First-principles data

perovskite-type ScRh3B by r2SCAN+rVV10 => volume 13.6 Å³ per atom; vs experiment: volume = 13.56 Å³/atom (diffraction)
Al7CrTa16O48 (space group Fmmm, orthorhombic) by HSE06 => theoretical band gap 1.24 eV
BiSc3S6 (space group P21/m, monoclinic) by DD-RSH-CAM with spin-orbit coupling => theoretical excess of the least direct gap over the band gap by DD-RSH-CAM 0.12 eV
Sr3AgZr4(AsO4)8 (space group P1, triclinic), (3 -2 1) surface plane by r²SCAN (remark: perhaps lowered by a distortion) => surface energy 0.71 J/m²
In12Ta(PF6)11F6 (space group P-3m1, trigonal) by HSE06 => theoretical band gap 5.34 eV
stannite Cu2CdSiTe4 (space group I-42m) by r2SCANh => volume 27.9 Å³ per atom
CuNb2Te4 (space group P21/m, monoclinic) by r2SCAN+rVV10 => theoretical band gap 0.00 eV
HfRhCu2 (space group F-43m) by r2SCAN+rVV10 => volume 14.4 Å³ per atom
EuNiIn5 (space group P4/mmm, tetragonal) by r²SCAN => volume 23.0 Å³ per atom
beta-GaAlO3, (1 0 0) surface plane by r2SCAN+rVV10 => surface energy 0.83 J/m²
Y4BiS2 (space group Cmcm) by r2SCAN+rVV10 => density 5.97 g/cm³, energy above competing phases 4 meV/atom, cohesive energy 5.38 eV/atom, states at Fermi level 0.31 per eV per atom
C15 YIr2 (space group Fd-3m, cubic) by r²SCAN => density 14.68 g/cm³, energy above competing phases -151 meV/atom, cohesive energy 7.00 eV/atom, states at Fermi level 0.52 per eV per atom